Calculations on C₆H₈Br₄Hg₂N₂ in P1̄, #2 (same cell size and shape as C₆H₈Cl₄Hg₂N₂) with HSE06+D3(BJ) yield an electron effective mass of 1.01 m_e.

With r2SCAN, we obtain for In₄SbSe₃ in I4/mmm, #139 ((001) in-plane biaxial strain of +0.5%) a density of states within about 0.2 eV of the Fermi level of 0.358 states/eV per atom, an energy relative to the unstrained cell of 0.340 meV/atom and a mean in-plane stress, positive in tension of 0.498 GPa.

Calculations on the Ru-Ni compound Ru₉Ni in P6̄m2, #187 ((0001) in-plane biaxial strain of -3.6%) with r2SCAN yield an energy relative to the unstrained cell of 84.42 meV/atom and a mean in-plane stress, positive in tension of -29.97 GPa.

With rev-vdW-DF2, we obtain for downeyite (SeO₂) an elastic constant C33 of 127.5 GPa, an elastic constant C44 of 2.05 GPa and a Poisson's ratio (Hill average) of 0.356.

Calculations on CsNaZnS2 in C2/c with MACE-MPA-0+D3(BJ) (machine-learned potential) yield a volume of 25.9 Å³/atom.

Calculations on the Sr-Co-Al compound SrCoAl₂ in P2₁/m, #11 with HSE06 yield a calculated band gap of 0.00 eV.

With GW (G₀W₀@PBE), we obtain for zirconium molybdenum tungsten oxide (ZrMoWO₈) in Cm, #8 (at 3 GPa) a calculated smallest direct gap of 4.733 eV.

Calculations on magnesium cadmium sulfide (MgCd₆S₇) in R3m, #160 ((0001) in-plane biaxial strain of +0.75%) with PBEsol yield a volume of 24.7 Å³/atom.

Calculations on Li₆Sr₄TaNbN₈ in C2, #5 with rMGGAC yield a hole mass (harmonic mean over directions) of 1.869 m_e.

Calculations on KCN in R3m (at 20 GPa) with HSE06+BSE yield a binding energy of the lowest direct exciton of 1.748 eV, an energy of the lowest bright exciton of 5.356 eV and a refractive index at 589 nm with excitons of 1.842. In the lab, KCN (Fm-3m) at ambient pressure shows a refractive index of 1.41 (single crystal, at 589 nm, 298 K).

Calculations on the Cu-Ir compound CuIr₇ in Fm3̄m, #225 ((001) in-plane biaxial strain of -2%) with LDA (remark: doubtful: the average over energy may be far from the value at the Fermi level itself, and can even change the other way) yield a density of states within about 0.2 eV of the Fermi level of 1.278 states/eV per atom.

Calculations on InAlSb2 in Cm with PBEsol yield a volume of 24.8 Å³/atom.

With r2SCAN, we obtain for copper germanide (Cu₆Ge) in R3̄m, #166 (at 6 GPa) a change in volume of -3.595 %.

Calculations on the V-Mo compound V₃Mo₄ in I4/mmm, #139 ((110) in-plane biaxial strain of +0.75%) with PBEsol yield a volume of 14.3 Å³/atom.

With r2SCAN, we obtain for Nb4Re in I4/m a volume of 17.2 Å³/atom.

Calculations on thiourea (CH₄N₂S) in Pnma, #62 with OFR2 yield an electron effective mass of 1.46 m_e.

With PET-OMat-S (machine-learned potential), we obtain for the Hf-Ni-Co compound Hf₄Ni₃Co in Pmmm, #47 a formation energy of -0.42 eV/atom.

With PBEsol, we obtain for TiZnGa in P63/mmc a density of states within about 0.2 eV of the Fermi level of 0.469 states/eV per atom, a shear modulus (Hill average) of 87.25 GPa, a Young's modulus (Hill average) of 212.3 GPa, an elastic constant C11 of 248.6 GPa, an elastic constant C12 of 80.79 GPa and an elastic constant C13 of 67.03 GPa.

With r²SCAN+D3(BJ), we obtain for C₇H₁₀O₅ in P2₁, #4 (at 2 GPa) a volume of 7.8 Å³/atom. When C7H10O5 (P21) at ambient pressure is measured, the volume is 8.64 Å³/atom (293 K, diffraction).

With r2SCAN, we obtain for barium cadmium oxide (Ba₃CdO₄) in Cmmm, #65 a formation energy of -2.29 eV/atom.

Calculations on rubidium indium arsenide (RbInAs) in C2/m, #12 with r2SCAN yield a calculated band gap of 0.62 eV.

Calculations on the V-Cr-Ir compound V₂CrIr₉ in P4/mmm, #123 with vdW-DF-cx yield a magnetic moment of 0.12 μB/atom.

With r2SCAN, we obtain for Li3In2 in R-3m (-0.5% biaxial strain in the (0001) plane) a strain normal to the (0001) plane of 0.068 %.

Calculations on CrTa2NbN4 in R3m with OFR2 yield a magnetic moment of 0.32 μB/atom.

Calculations on Nb2PbO6 in C2/c with r2SCAN (remark: doubtful) yield a hole mass (harmonic mean over directions) of 1.395 m_e.

Calculations on Sc3Au2Zn2Ge2 in Cm with r2SCAN yield a calculated band gap of 0.00 eV.

Calculations on Sr3Cr2S8 in R-3m with r2SCAN yield a density of states within about 0.4 eV of the Fermi level of 0.317 states/eV per atom, a spin polarisation near the Fermi level of 97.67 % and a largest spin moment on one atom of 1.330 μB.

Calculations on Mg2Ti2Ir2InAl in P-4m2 (-0.5% biaxial strain in the (001) plane) with LDA yield a calculated smallest direct gap of 0.951 eV.

Calculations on the Au-Sn compound AuSn in Immm, #71 with vdW-DF2 (remark: doubtful: it includes the strain energy of another functional's geometry) yield a formation energy of 0.01 eV/atom. Experimentally, AuSn (hexagonal, P63/mmc) has a formation enthalpy of -30.5 kJ/mol (298 K).

With PET-OMat-S (machine-learned potential), we obtain for Y2IrCu3 in R-3m a bulk modulus of 110 GPa.

Calculations on VO in P-62m (on the lattice of TiO) with LAK yield a magnetic moment of 0.57 μB/atom.

Calculations on iron germanide (Fe₅Ge₂) in Ibam, #72 with PBEsol yield a lattice constant a of 5.662 Å, a lattice constant b of 11.14 Å, a lattice constant c of 5.266 Å, a density of 8.491 g/cm³, a mean distance to the nearest neighbour of 2.429 Å and a shortest distance from Fe to its first shell of neighbours of 2.423 Å.